Computed values

AmB2F8 [C2/m, #12]; HSE06 hybrid DFT; theoretical least direct gap 3.38 eV; theoretical band gap with spin-orbit coupling 2.58 eV
YZrCu4Si4 [P4/mmm]; r2SCAN meta-GGA; nearest neighbours (Si–Si) 2.29 Å; nearest neighbours (Cu–Si) 2.33 Å; nearest neighbours (Zr–Si) 2.96 Å; nearest neighbours (Y–Si) 2.98 Å
lithium cobalt aluminum oxide Li4CoAlO6 [C2, #5]; r²SCAN+U; magnetic moment 0.00 μB per atom
aluminum chromium sulfide Al2CrS4 [Fd-3m, #227]; r2SCAN meta-GGA; absorption of a small sphere in water (400 to 700 nm) 3.1 μm²/μm³; absorption of a small sphere in water (700 to 1350 nm) 9.6 μm²/μm³
Ga4Bi [Imma]; r2SCAN meta-GGA (remark: elastically unstable); elastic constant (C11) 70.1 GPa; elastic constant (C12) 37.2 GPa; elastic constant (C13) 40.0 GPa; elastic constant (C22) 68.4 GPa; elastic constant (C23) 37.2 GPa; elastic constant (C33) 83.8 GPa
C18H26N4O10S2 [P-1, #2]; r²SCAN+rVV10; electron density of states mass 4.9 m_e; effective density of conduction states at 300 K 2.7e+20 per cm³; distance to the next conduction band 0.27 eV; hole mass 10 m_e; hole density of states mass 9.1 m_e; effective density of valence states at 300 K 6.8e+20 per cm³
intermetallic CaNi2Zn5 [Immm, #71]; r2SCAN meta-GGA; states at the Fermi level per eV per atom of its element (Ca 3d) 0.54; states at the Fermi level per eV per atom of its element (Ni 3d) 0.49; states at the Fermi level per eV per atom of its element (Zn 3d) 0.009
Ca4SmO10B3 [Cm, #8]; HSE06 hybrid DFT (remark: 4f levels left out); theoretical least direct gap 6.16 eV
intermetallic CrFe3 [Immm, #71]; r2SCAN meta-GGA; electrons per atom (filled shells, Cr 3d) 5.1; band centre from the Fermi level (filled shells, Cr 3d) -2.93 eV; electrons per atom (filled shells, Fe 3d) 6.7; band centre from the Fermi level (filled shells, Fe 3d) -2.96 eV
titanium tin bismuth nitride Ti4SnBiN2 [P-6m2, #187]; r2SCAN meta-GGA; unscreened plasma energy of free electrons 4.94 eV; least unscreened plasma energy over polarisations 3.01 eV; lowest plasmon 15.51 eV; plasmonic quality −ε1/ε2 at 633 nm 0.16; sunlight absorbed by an opaque piece 40 %; daylight through a 10 nm film 27 %
C9H9Br2CuN2 [C2/m, #12]; r²SCAN+rVV10; formation energy -0.08 eV per atom
SnCs2OS2 [C2/m, #12]; r²SCAN+rVV10; nearest neighbours (Sn–O) 2.04 Å; nearest neighbours (Sn–S) 2.33 Å; nearest neighbours (Cs–O) 3.29 Å; nearest neighbours (Cs–S) 3.36 Å
CsNaHgSe [P4/nmm]; r²SCAN+rVV10; volume 33.6 Å³ per atom
intermetallic HfZr12Zn3 [P4/mmm, #123]; r2SCAN meta-GGA; bulk modulus 95 GPa
intermetallic Y2IrCu [Fm-3m, #225]; r2SCAN meta-GGA; colour CIELAB (L*) 69; colour CIELAB (a*) 5; colour CIELAB (b*) -1; colour CIELAB (C*) 5
potassium uranium nitride K2U3N6 [C2/m, #12]; r²SCAN shifted to the HSE06 gap; refractive index at long wavelengths 2.32; electronic permittivity 5.37; refractive index at 589 nm 2.47; birefringence at long wavelengths 0.531; birefringence at 589 nm 0.656; onset of direct absorption at 1 per μm 2.68 eV
intermetallic CaLaRh2Al4 [Amm2, #38]; r2SCAN meta-GGA; resistivity times mean free path along worst axis 24.3 ×10⁻¹⁶ Ω m²
UPS [P4/nmm, #129]; r2SCAN meta-GGA; magnetic moment 0.85 μB per atom; vs measured: saturation moment per atom = 0.3467 μB (5 K, spontaneous moment from easy-axis magnetisation)
Al2Ir2FeMnTi2 [P-4m2, #115]; r2SCAN meta-GGA; resistivity times mean free path along worst axis 20.0 ×10⁻¹⁶ Ω m²; spin polarisation of current 24 %
cesium iron vanadium sulfide Cs2FeVS4 [Fddd, #70]; r²SCAN+rVV10; mean Bader charge (Cs) 0.83 e; mean Bader charge (Fe) 0.94 e; mean Bader charge (V) 1.50 e; mean Bader charge (S) -1.02 e
In2Ba4Te2S5 [P4/mbm, #127]; r²SCAN+rVV10; electron effective mass 2.70 electron masses
SrMgPdSn2 [P4/nmm]; r2SCAN meta-GGA; absorption of a small sphere in water (400 to 700 nm) 22 μm²/μm³; absorption of a small sphere in water (700 to 1350 nm) 8.3 μm²/μm³
La8CSe4S3 [R-3m, #166]; r²SCAN+rVV10; electrons per atom (filled shells, La 5d) 2.0; electrons per atom (filled shells, La 4f) 0.2; band centre from the Fermi level (filled shells, La 4f) -2.46 eV; electrons per atom (filled shells, C 2p) 3.1; band centre from the Fermi level (filled shells, C 2p) -1.77 eV; electrons per atom (filled shells, Se 4p) 4.5
intermetallic InSn3 [P-6m2, #187]; r2SCAN meta-GGA; nearest neighbours (In–In) 3.33 Å; nearest neighbours (Sn–Sn) 3.33 Å
intermetallic Sc4Rh2PtZn [R-3m, #166]; r2SCAN meta-GGA; nearest neighbours (Sc–Pt) 2.80 Å; nearest neighbours (Sc–Rh) 2.80 Å; nearest neighbours (Sc–Zn) 2.83 Å
ordered Ga0.1875Al0.8125 [Amm2, #38]; r2SCAN meta-GGA; mean Bader basin volume (Ga) 19.6 Å³; mean Bader basin volume (Al) 15.3 Å³
intermetallic NbNi3Pd2 [Cmmm, #65]; r2SCAN meta-GGA; mean Bader charge (Nb) 1.39 e; mean Bader charge (Ni) -0.14 e; mean Bader charge (Pd) -0.49 e
yttrium nickel silicide Y2Ni2Si [C2/c, #15]; r2SCAN meta-GGA; plasma frequency 2.28 eV; rms Fermi velocity 2.44 ×10⁵ m/s; resistivity times mean free path 24.9 ×10⁻¹⁶ Ω m²; lowest plasma frequency 2.04 eV; highest plasma frequency 2.59 eV; resistivity times mean free path along best axis 20.5 ×10⁻¹⁶ Ω m²
barium gold aluminum silicide Ba2Au3Al4Si [P-4m2, #115]; r2SCAN meta-GGA; mean Bader charge (Ba) 1.24 e; mean Bader charge (Au) -2.25 e; mean Bader charge (Al) 1.41 e; mean Bader charge (Si) -1.37 e
barium gallium germanide Ba3Ga3Ge2 [Cmcm, #63]; r2SCAN meta-GGA; electrons per atom (filled shells, Ba 5p) 6.0; band centre from the Fermi level (filled shells, Ba 5p) -13.96 eV; electrons per atom (filled shells, Ga 4s) 1.3; band centre from the Fermi level (filled shells, Ga 4s) -6.36 eV; electrons per atom (filled shells, Ga 4p) 2.5; band centre from the Fermi level (filled shells, Ga 4p) -2.55 eV
intermetallic Ti3Rh2Zn [P-3m1, #164]; r2SCAN meta-GGA; wavelength (dip in reflectance) 490 nm; reflectance (dip in reflectance) 45 %
Pb2BO3Br [P321, #150]; r2SCAN meta-GGA; electron mass (in the ab plane) 1.0 m_e; electron mass (along c) 0.69 m_e